Q: What does rVV10 give for alpha-Bi2SeO5?
A: The calculated smallest direct gap is 2.721 eV.

Task: estimate the DFT-HSE06 result for AuCuBr6 [R-3] (remark: doubtful).
Answer: calculated smallest direct gap 0.472 eV

Task: estimate the HSE06+D3 result for CdI2-type silicon disulfide (applied [0001]–[11-20] shear of +4.5%).
Answer: calculated Eg 2.2 eV

Q: What does DFT-PBEsol give for LiHg2GaTe4 [I-42m]?
A: The calculated smallest direct gap is 0.487 eV.

Q: What does DFT-r2SCAN give for MgLaAgSi2 [I-4m2]?
A: The ΔEf is -0.5 eV/atom.

Task: estimate the DFT-r2SCAN result for HfMnIr2 [Fm-3m].
Answer: unit-cell parameter a 6.332 Å, mass per unit volume 16.16 g/cm³ and average nearest-neighbor distance 2.742 Å

Task: estimate the DFT-r2SCAN result for Ba2Si3O8 (dibarium trisilicate) [C2/m].
Answer: ΔEf -3.0 eV/atom
Experimentally, Ba2Si3O8 (P21/c) has a formation enthalpy of -1002.5 kcal/mol (298 K).

Q: What does DFT-PBEsol give for NpIn3 [Pm-3m]?
A: The unit-cell parameter a is 4.554 Å, the mass per unit volume is 10.22 g/cm³ and the average nearest-neighbor distance is 3.220 Å.

Task: estimate the DFT-r2SCAN result for Ca2PtCuAl4 [Amm2].
Answer: Debye characteristic temperature from elastic data 378.4 K

Q: What does DFT-PBEsol give for Mg4SnSiO8 [P3m1] (+2% uniaxial strain along [1-100])?
A: The directionally averaged hole effective mass (harmonic mean) is 3.476 m_e, the energy relative to the unstrained structure is 0.748 meV per atom and the σ_uniaxial (tensile > 0) is 1.026 GPa.

Task: estimate the DFT-PBEsol result for IrRhSi2 [P2_1/m] ((010) biaxial strain, ε = +0.5%).
Answer: energy relative to the unstrained structure 0.637 meV per atom and mean in-plane stress σ∥ (positive = tensile) 1.526 GPa

Task: estimate the PET-MAD-S 1.6+D3(BJ) (machine-learned potential) result for C6H5IN2 [P-1].
Answer: volume 13 Å^3/atom

Task: estimate the DFT (LDA) result for antifluorite lithium selenide [Fm-3m].
Answer: volume 17 Å^3/atom
When it is measured, the volume is 18.05 Å³/atom (diffraction).

Q: What does DFT-r2SCAN give for UCoGa5 [P4/mmm] ((001) biaxial strain, ε = +1%)?
A: The electronic DOS in a window of about ±0.2 eV centered on the Fermi energy is 0.465 states/eV per atom, the energy relative to the unstrained structure is 2.298 meV per atom and the mean in-plane stress σ∥ (positive = tensile) is 2.129 GPa.

Q: What does GW (G₀W₀@HSE06) give for Mg3BN3 [P4/mmm]?
A: The calculated Eg is 2.0 eV.

Task: estimate the RPA@PBEsol result for CrRu5 [P-62m] (remark: doubtful: it includes the strain energy of another functional's geometry).
Answer: ΔEf 0.0 eV/atom